| crystal | space group | experiment | method | theoretical Eg [eV] |
|---|---|---|---|---|
| β-BiFeO3 | #62 | - | HSE06 hybrid DFT | 2.92 |
| Gd4O5 | #61 | - | r2SCAN meta-GGA | 0.70 |
| Mg2MnSnO6 | #146 | - | r²SCAN+U+rVV10 | 2.39 |
| BiScO2 | #194 | - | r²SCAN+rVV10 | 0.00 |
| orthorhombic BaSi2 | - | band gap = 1.24 eV (diffuse reflectance) | HSE06 hybrid DFT | 1.28 |
| Gd3In5S12 | #156 | - | HSE06 hybrid DFT | 1.74 |
| SrCrCoPdP3 | #12 | - | r2SCAN meta-GGA | 0.00 |
| Sr2BeSi2O7 | #113 | - | HSE06 hybrid DFT | 6.80 |